Calculated properties

Compound; Symmetry; Case; Method; Remark; Result; observed
rhombohedral Ga3Al2Sb5 (gallium aluminum antimonide); #160; -; PBE; -; "a-axis length 4.399 Å; unit cell dimension c 53.81 Å; density 4.818 g/cm³; ⟨dNN⟩ 2.691 Å; closest atom–atom distance 2.687 Å"; -
trigonal Al6As5P(10-10); #157; d_slab = 18.1 Å; LDA; doubtful: it includes the strain energy of another functional's geometry; surface energy per unit area 0.84 J/m2; -
rhombohedral Hg5SSe2Te2(11-20); #160; d_slab = 9.0 Å; PBE; -; ionization potential (IP) 5.23 eV; -
monoclinic CdMgW2O8 (cadmium magnesium tungsten oxide); #3; -; PBE; -; "calculated widest DOS gap near the Fermi level EF 3.092 eV; calculated highest occupied to lowest unoccupied eigenvalue gap 3.092 eV"; -
LaAuAl3; I4mm; neutral Al-on-Au antisite, 25-atom cell; PBE+D3; -; mean density of states in a window of roughly ±0.4 eV centred on EF 0.275 states/eV per atom; -
orthorhombic LaNiSi2 (lanthanum nickel silicide); #63; (0 0 1) slab, d_slab = 4.1 Å; MACE-MPA-0 (machine-learned potential); -; surface energy per unit area 1.21 J/m2; -
tetragonal Ga4AlAs5 (gallium aluminum arsenide); #82; -; PET-OMat-S+D3(BJ) (machine-learned potential); -; "G_VRH 39.72 GPa; Hill-averaged Young's modulus 99.66 GPa; VRH Poisson's ratio 0.255; calculated Vickers hardness (empirical relation) 5.997 GPa; longitudinal wave velocity of the polycrystalline aggregate 4.947 km s⁻¹; speed of sound (shear waves, polycrystal) 2.838 km s⁻¹"; -
zinc-blende ZnSe; -; -; PET-OMat-S (machine-learned potential); -; volume per atom 23.6 Å³ per atom; volume = 22.55 Å³/atom (diffraction)